formula	space group	system	measured	theory	remark	result
Ga6As5N	P31m	-	-	mBJ	-	hole effective mass (harmonic mean over directions) 0.232 m0
β-cobalt	-	(111) facet, 10.0-Å-thick slab	Co (fcc, Fm-3m): work function 5 eV	DFT (PBEsol)	-	E_vac − E_F 5.18 eV
orthorhombic calcium bromide	-	(001) facet, 8.6-Å-thick slab	-	DFT (PBEsol)	-	VBM depth below vacuum 6.81 eV
CoC2N2S2	C2/m	-	ordered moment 3.018 μB (for Co, 1.5 K, powder neutron diffraction)	HSE06 hybrid DFT	-	calculated HOMO-LUMO energy gap ΔE_HL 1.358 eV; largest on-site spin moment 0.831 μ_B
HfPtGe2	Pmn21	(100) surface, 7.6 Å film	-	PW91	-	E_vac − E_F 4.39 eV
α-titanium trichloride	-	sheet, 1 ML	-	PBE+D3(BJ)	-	mean NN distance 2.415 Å; thickness between the outermost atoms 2.820 Å; unit-cell parameter a 5.971 Å
Na2TaNbS6	R3	-	-	WC	doubtful: it includes the strain energy of another functional's geometry	formation energy per atom -0.95 eV/atom
MgCd2ZnTe4	I-4	-	-	MACE-MPA-0 (machine-learned potential)	-	formation energy per atom -0.59 eV/atom
In2SbAsSeTe5	Pm	-	-	DFT-LDA	doubtful	density of states within about 0.4 eV of the Fermi energy 0.261 states/eV per atom
Al4P2AsSb	R3m	(11-20) facet, 10.1-Å-thick slab	-	revPBE	-	VBM depth below vacuum 4.74 eV
rutile VO2	P42/mnm	(100) surface, 4.5 Å film	-	DFT (PBEsol)	-	specific surface energy 0.84 J/m2
Ba3NBi	P63/mmc	(10-10) surface, 6.7 Å film	-	DFT (PBE)	-	E_vac − E_CBM 2.66 eV
Sb2SeTe2	R3m	sheet, 2 layers	-	PBE+D3(BJ)	doubtful	VBM depth below vacuum 4.44 eV
alpha-tin monoxide	P4/nmm	N replacing O (N(O)), 5% N doping	-	r2SCAN+D3(BJ)	-	density of states within about 0.4 eV of the Fermi energy 0.075 states/eV per atom
Cs2LiInCl4	P4mm	Te replacing Cl (Te(Cl)) (next to 1 Li), substituted fraction x = 1/16	-	PBE+D3	doubtful: it includes the strain energy of another functional's geometry	substitutional energy 3.83 eV
SnPb3O4	I4mm	Cu replacing Sn (Cu(Sn)), substituted fraction x = 1/4	-	rVV10	-	unit-cell parameter a 5.688 Å; lattice parameter c 9.934 Å; mean dopant–neighbour distance over the 4 closest atoms 1.973 Å; relative change in volume per atom -0.837 %
bismuth oxytelluride (Bi2O2Te)	I4/mmm	-	-	PBE+D3(BJ)	-	D(E_F) 0.030 states/eV per atom
Pt2CuAl6	P-3m1	neutral native Cu interstitial (Cu(i)), supercell size: 36 atoms, reference: pure elements	-	AM05	doubtful: it includes the strain energy of another functional's geometry	formation energy -0.50 eV
cuprite (cuprous oxide)	-	neutral native O interstitial (O(i)), periodic cell with 24 atoms	-	DFT (PBEsol)	-	greatest distance moved by any host atom 0.401 Å
dhcp copper	-	(0001) facet, 14.5-Å-thick slab	Cu (Fm-3m): mean surface energy 1.73 J/m² (at high temperature, in vacuum or inert gas, zero creep)	DFT (PBEsol)	-	specific surface energy 1.59 J/m2
Na2CaOF2	P4/mmm	neutral Ca vacancy, 24-atom cell, from the pure elements	-	optB88-vdW	-	formation energy 9.31 eV
In4GaAlP6	Pm	-	-	DFT (PBE)	-	unit-cell parameter a 7.109 Å; b lattice parameter 4.099 Å; lattice parameter c 10.05 Å
hexagonal zinc telluride	P6_3mc	(11-20) facet, 4.3-Å-thick slab	ZnTe (F-43m): surface energy 0.56 J/m² ((110) face, fracture energy, fracture experiments)	PET-MAD-S 1.6 (machine-learned potential)	-	specific surface energy 0.28 J/m2
CaSi	-	(100) film, about 11 Å thick, with Y for the outermost Ca	-	DFT-LDA	-	density of states within about 0.2 eV of the Fermi energy 0.737 states/eV per atom